First-principles data

HSE06+D3 predicts that trirhenium nonachloride (space group R-3m) has a V/N of 25 A^3/atom. When it is measured, the volume is 26.13 Å³/atom (diffraction).
r²SCAN+rVV10 predicts that celestine (strontium sulphate) has a formation energy from the elements of -2.5 eV per atom. As measured, it has a formation enthalpy of -1453.2 kJ/mol, or -2.5102 eV/atom (celestite, 298 K).
PBE0 predicts that lithium nickel phosphate (space group Pnma) has a V/N of 10 A^3/atom. When LiNiPO4 (Pnma) is measured, the volume is 9.81 Å³/atom (diffraction).
revPBE predicts that ZnBa2Si2O7 (space group C2/c) has a theoretical direct gap Eg^dir of 4.21 eV.